First-principles data

With GGA-PBEsol, we obtain for IrRh₂Zn (No. 139) a computed band gap of 0.00 eV.
Measurements on AgNCO (R-3) at ambient pressure find a volume of 16.27 Å³/atom (diffraction). Calculations on AgNCO (R-3) (at 4 GPa) with r2SCAN+SOC yield a volume of 14.6 Å³ per atom.
With PET-OMAD-S (machine-learned potential), we obtain for NaLaRuH₆ (No. 216) a formation energy of -0.42 eV per atom.
With HSE, we obtain for GaAl₂As₃ (No. 21) (remark: doubtful: it includes the strain energy of another functional's geometry) a formation energy of -0.58 eV per atom.
With G0W0+BSE, we obtain for silver metaborate (No. 122) a binding energy of the lowest direct exciton of 0.451 eV and a refractive index at 589 nm with excitons of 2.067.
Calculations on BaMg₃O₄ (No. 221) with MACE-MPA-0 (machine-learned potential) yield a formation energy of -2.11 eV per atom.
Calculations on SrCaSi (No. 216) with HSE yield a computed smallest direct gap of 0.915 eV, a hole mass (harmonic mean over directions) of 0.594 m_e, a shear modulus (Hill average) of 22.17 GPa, a Young's modulus (Hill average) of 54.78 GPa, an elastic constant C11 of 79.98 GPa and an elastic constant C12 of 11.79 GPa.
Calculations on half-Heusler TiFeTe with N12 yield a volume of 16.0 Å³ per atom.
With PET-OMat-S (machine-learned potential), we obtain for ordered Ga₀.₅Al₀.₅BAsP (No. 6) a formation energy of -0.07 eV per atom.
Calculations on B1 tantalum(IV) carbide (+3% axial strain along [111] at fixed cross-section) with HSE (remark: without LO-TO splitting) yield a highest zone-center phonon of 542 cm⁻¹.
Calculations on HfVSe₃Te (No. 156) (cell parameters taken from HfSnSe₃Te) with PBEsol+DMFT yield a largest lasting moment of a d shell in the paramagnet of 1.575 μB, a largest instantaneous moment of a d shell of 2.184 μB and a mass enhancement of the quasiparticles of 2.636.
Calculations on LaYCu₂Ge₂ (No. 164) with GGA-PBEsol yield a volume of 19.8 Å³ per atom.